Task: estimate the PBEsol result for ScGa3O6 in P-3m1.
Answer: effective mass of electrons 0.28 m0

Q: What does r²SCAN give for AlB2N3 in Cmc21 (+1.6% biaxial strain in the (010) plane)?
A: The effective mass of electrons is 0.89 m0.

Q: What does r²SCAN+D3(BJ) give for LiBGeO4 in I-4 (biaxially strained by -1.2% in the (001) plane)?
A: The effective mass of electrons is 0.58 m0.

Task: estimate the PBEsol result for InB2AlP4 in Amm2 (uniaxial [001] strain of +2%, laterally clamped) (remark: doubtful: the gap is so narrow that the bands may be inverted).
Answer: effective mass of electrons 0.49 m0

Task: estimate the PBEsol+D3(BJ) result for γ-CuI in F-43m.
Answer: effective mass of electrons 0.15 m0
Measurements on it find an electron mass of 0.3 m_e (quoted handbook value).

Task: estimate the RPBE result for MgGeN2 in P21/c (biaxially strained by -2% in the (010) plane).
Answer: effective mass of electrons 0.24 m0

Q: What does PBEsol give for La2ZnSnO6 in P4/mmm?
A: The effective mass of electrons is 0.73 m0.

Q: What does LDA give for ScB2N3 in Fmm2 (remark: doubtful: the gap is so narrow that the bands may be inverted)?
A: The effective mass of electrons is 0.48 m0.